* Br6CsGe2Rb (space group R3, No. 146): r²SCAN V/N 36 Å3/atom
* B2 RuZr: r²SCAN calculated E_gap 0.0 eV
* NaPdH3 (space group Pm-3m): r²SCAN calculated density 4.80 g/cm^3, signed distance to the hull of all other phases (positive above) -49 meV atom⁻¹, atomization energy per atom 2.74 eV/atom, DOS(E_F) 0.12 per eV per atom
* chalcopyrite CuGaS2: r²SCANh V/N 19 Å3/atom; vs experiment: volume = 18.72 Å³/atom (diffraction)
* Al2O6Te (space group P4_2/mnm, No. 136), element: Te: a learned potential, harmonic, on a structure that the potential relaxed and DFT didn't lowest Γ-point optical phonon frequency from a machine-learned potential (negative if imaginary) 157 cm⁻¹, highest Γ-point phonon frequency without LO-TO splitting (machine-learning potential) 863 cm⁻¹, minimum phonon frequency over cell-doubling q-points with a machine-learned interatomic potential (negative values denote imaginary frequencies) 99 cm⁻¹, MLIP minimum phonon frequency ω_min (negative if imaginary, otherwise 0) 0 cm⁻¹, highest phonon wavenumber calculated with a machine-learning force field 927 cm⁻¹, first moment of the normalised phonon DOS from a machine-learned potential 491 cm⁻¹
* Na6SbSn (space group P3m1, No. 156): r²SCAN, from the Fermi surface mean plasma frequency 2.00 eV
* Cs2NaSbF6 (space group Fm-3m): a symmetry test for piezoelectricity maximum energy harvesting figure of merit e31,f²/ε 0.0 GPa, hydrostatic piezoelectric coefficient d_h 0.0 pC/N, max. piezoelectric shear coefficient d_shear 0.0 pC/N, k²_max (thickness-shear mode) 0.0 %
* CaMg2N2 (space group P-3m1, No. 164), temperature: 300, carriers: holes, doping: 19: r²SCAN second-best-axis μ_p at 300 K computed with AMSET 10 cm²/(V s), POP share of the total hole scattering rate at 300 K (pure crystal) 92 %, AMSET-calculated mobility at 300 K for a hole concentration of 10¹⁹ cm⁻³ 16 cm²/(V s), σ (p = 10¹⁹ cm⁻³, 300 K, AMSET) 26 S/cm, p-type zT_max at 300 K for an assumed κ_lat 0.41, hole deformation potential 3.2 eV
* H4Ti3Zr (space group Pmmm, No. 47): r²SCAN calculated density 4.64 g/cm^3, atomization energy per atom 4.05 eV/atom, DOS(E_F) 0.483 per eV per atom
* ZrS3 (space group P21/m): r²SCAN+rVV10 average electron effective mass 0.83 m0
* AsSeTi2 (space group P-6m2, No. 187): isotropic Eliashberg theory in PBEsol superconducting T_c within the isotropic approximation to Eliashberg theory 0.0 K
* KReO4 (space group I41/a): r²SCAN optical dielectric constant 2.64, lowest optical phonon frequency at Γ 56 cm⁻¹, max. Gamma-point phonon frequency (incl. LO/TO splitting) 998 cm⁻¹
* K2BaNi2P2 (space group C2/m): r²SCAN+rVV10 charge-current spin polarization P_j (majority spin positive) 0.0 %, rms Fermi velocity 3.82 10⁵ m/s, min. plasma freq. over all directions 0.72 eV, ρ × λ 34.5 10⁻¹⁶ Ω m², best-axis ρλ product 13.3 10⁻¹⁶ Ω m², ρλ along the worst axis 217.6 10⁻¹⁶ Ω m²
* Al4Si4C7 (space group R-3m): HSE06 calculated E_gap 1.6 eV
* CaGa2Se2S2 (space group Cccm): r²SCAN net spin moment 0.0 Bohr magnetons per atom
* ClCu2Sr2 (space group P-6m2, No. 187): phonons alone in PBEsol, at 300 K electron MFP at 300 K 11.4 nm
* HNpS (space group P-6m2, No. 187): r²SCAN calculated E_gap 0.1 eV
* beta-GaHO2: r²SCAN+rVV10 formation energy from the elements -1.8 eV/atom; vs experiment: GaHO2 (Pnma): formation enthalpy = -705.1 kJ/mol, or -1.827 eV/atom (powder, from solubility measurements and heat-capacity entropy)
* GaPBr4Cl4 (space group P-4m2): r²SCAN+rVV10 calculated E_gap 2.3 eV
* LiCu2P2 (space group I4/mmm): r²SCAN+rVV10 calculated density 4.65 g/cm^3, signed distance to the hull of all other phases (positive above) -19 meV atom⁻¹, atomization energy per atom 3.77 eV/atom, DOS(E_F) 0.18 per eV per atom
* CsCl-type CdLu (space group Pm-3m, No. 221): r²SCAN ħω_p (r²SCAN) 5.11 eV, ρ(300 K) for 8 nm × 8 nm wire from r2SCAN 25.7 μΩ cm, electron-phonon resistivity at 77 K in the Ziman approximation 3.24 μΩ cm, phonon-limited temperature coefficient of resistivity α (r2SCAN, 300 K) 0.34 % per K, Drude momentum relaxation time at T = 300 K calculated with r²SCAN 12.0 fs, resistivity anisotropy ρ_max/ρ_min (r2SCAN) 1
* HP3-S2Si: PBEsol V/N 22 Å3/atom; vs experiment: volume = 21.34 Å³/atom (diffraction)
* BrHSr (space group P4/nmm, No. 129): r²SCAN pressure derivative of the average refractive index (dn/dP) 15.00 10⁻³ per GPa, maximum stress-optic constant C 3.1 per TPa, max. AOFM for longitudinal acoustic waves 14 10⁻¹⁵ s³/kg
* PaO2 (space group Fm-3m): r²SCAN net spin moment 0.0 Bohr magnetons per atom
* Br4Li7N (space group Imm2, No. 44): r²SCAN calculated density 2.81 g/cm^3, signed distance to the hull of all other phases (positive above) 24 meV atom⁻¹, atomization energy per atom 3.07 eV/atom
* Au3Cd (space group I4/mmm): r²SCAN phonon-limited resistivity at 300 K along the most conductive direction (r2SCAN) 5.11 μΩ cm, resistivity anisotropy ρ_max/ρ_min (r2SCAN) 1.15, r2SCAN electron-phonon resistivity at 77 K in the Ziman approximation 1.28 μΩ cm, phonon-limited temperature coefficient of resistivity α (r2SCAN, 300 K) 0.34 % per K, Drude momentum relaxation time at T = 300 K calculated with r²SCAN 11.1 fs, ħω_p (r²SCAN) 8.87 eV
* P3Y (space group R-3m, No. 166): r²SCAN+rVV10 calculated E_gap 0.0 eV
* Ga5ZnZr2 (space group I4/mmm, No. 139): r²SCAN V/N 17 Å3/atom
* CsPO3 (space group P21/c): r²SCAN+rVV10 calculated density 3.68 g/cm^3, atomization energy per atom 5.05 eV/atom
* FKNbO2 (space group P4/mmm, No. 123): r²SCAN+rVV10, for the best-conducting or the mean polarisation ħω_p of the lowest plasmon (most conductive polarisation or polarisation average) 2.26 eV
* N2Na2O5 (space group P1, No. 1): HSE06 calculated E_gap 4.3 eV
* AgCuS (space group Cmcm): a calculation of effective masses (r²SCAN on HSE06's structure, without spin-orbit coupling) average effective mass of holes 0.55 m0, electron effective mass for density of states calculations 1.35 m0, m*_e along the lightest axis 0.50 m0, maximum directional electron effective mass 0.71 m0, interband spacing to the next-higher band at the electron band edge 1.11 eV, hole density-of-states effective mass 0.75 m0